Computed values

WC gives Mg2AlIn3Te8 in No. 5 (remark: doubtful: it includes the strain energy of another functional's geometry) an energy of mixing from MgAl2Te4 and MgIn2Te4 in the Ama2 structure of 0.002 meV/atom. HSEsol predicts that the Ag2CuInS4 (100) surface in No. 82 (5.6-Å-thick slab) has an ionization potential of 6.09 eV. r²SCAN predicts that neutral interstitial C in Bi4As3 in No. 166 (28 atoms/cell) has a density of states within about 0.4 eV of the Fermi level of 0.473 states/eV per atom. GGA-PBEsol gives Ti2NbTaCo4Si4 in Pmm2 a mean distance from Nb to its 12 nearest neighbours of 2.690 Å. r²SCAN gives substitutional Ag on the Zn site (site 2 of 2) in MgZn3Te4 in No. 38 (1/12 substitution) a lattice constant a of 4.390 Å, a lattice constant b of 8.706 Å, a lattice constant c of 12.56 Å, a mean distance from the doped site to its 4 nearest neighbours of 2.780 Å and a change in volume per atom of 0.474 %. GAM gives Ti2PtSiGe in Pmc21 a density of states within about 0.4 eV of the Fermi level of 0.639 states/eV per atom and an energy of mixing from Ti2PtSi2 and Ti2PtGe2 in the P4/mbm structure of 9.383 meV/atom. GGA-PBEsol gives neutral interstitial Xe in PdZn2F6 in No. 162 (vs. pure elements, 27 atoms/cell) (remark: doubtful: a missing or small moment may come from starting with too little spin, or none) a defect formation energy of 2.51 eV. HSE06 gives the Rb2AsOF5 (100) surface in No. 107 (5.9-Å-thick slab) an ionization potential of 7.28 eV. r²SCAN+SOC predicts that substitutional vanadium on the Ta site in Ta3W5 in No. 229 (1/12 substitution) has a density of states within about 0.4 eV of the Fermi level of 0.547 states/eV per atom. HSE06 gives Ba4Ca5 in No. 139 a density of states within about 0.4 eV of the Fermi level of 1.207 states/eV per atom. HSE06 predicts that Te substituting for Sn in Cu2HgSnS4 in I-42m (1 in 5) has a calculated widest gap near the Fermi level of 0.956 eV and a calculated gap between filled and empty levels of 0.956 eV. When undoped Cu2HgSnS4 (I-42m) is measured, the band gap is 0.83 eV (powder, UV/Vis/NIR diffuse reflectance). PBEsol+DMFT predicts that rhombohedral CrI3 has a largest lasting moment of a d shell in the paramagnet of 3.369 μB and a largest instantaneous moment of a d shell of 3.549 μB. r²SCAN predicts that neutral Al on the As site in Al3AsSb2 in No. 186 (48 atoms/cell) has a mean outward shift of the defect site's first shell of neighbours of 0.073 Å and a largest shift of a host atom of 0.105 Å. GGA-PBEsol gives a neutral Ag vacancy in AgZn2GaO4 in No. 121 (vs. pure elements, 32 atoms/cell) a defect formation energy of 0.76 eV. r²SCAN predicts that AgZnCdTlS4 in No. 82 has a bulk modulus of 62 GPa. r²SCAN predicts that a neutral Al vacancy (site 2 of 4) in In3GaAl4N8 in P3m1 (48-atom cell) has a mean outward shift of the defect site's first shell of neighbours of 0.352 Å and a largest shift of a host atom of 0.394 Å.